Computed values

Task: estimate the PBE+D3(BJ) result for a nanosheet of Hf1 Nb1 S4 (space group P2/m, monoclinic) (2 ML).
Answer: energy of cleavage 0.53 J/m^2

Task: estimate the PBE result for Ti2NbCN2 (space group Immm).
Answer: N(E) within ~0.2 eV of EF 0.379 states/eV per atom

Q: What does PBE give for O8 Ti1 V3 (space group Immm, orthorhombic)?
A: The formation energy per atom is -2.49 eV per atom.

Q: What does PBEsol give for the (001) surface plane of rock-salt ZnO (film thickness 6.4 Å)?
A: The IP is 5.14 eV.
Measurements on ZnO (P63mc) find an ionisation energy of 7.82 eV (photoemission threshold).

Q: What does RPBE give for the (110) surface of ZnTe (space group F-43m) (8.6 Å film)?
A: The IP is 5.06 eV.
When it is measured, the ionisation energy is 5.76 eV ((110) face).

Task: estimate the LDA result for ordered AlAs0.5Sb0.5 (space group P3m1, trigonal).
Answer: computed min. direct gap 0.222 eV

Task: estimate the HSEsol result for greenockite (CdS).
Answer: computed band gap 2.12 eV
Experimentally, it has a band gap of 2.5 eV (298 K).

Task: estimate the HSE06 result for O4 Si1 Ti1 (space group C2, monoclinic) (+0.5% biaxial strain in the (110) plane ({100} of the parent cubic lattice)).
Answer: computed maximum bandgap in the neighbourhood of the Fermi energy 5.639 eV and computed energy of the lowest unoccupied state relative to the highest occupied state 5.639 eV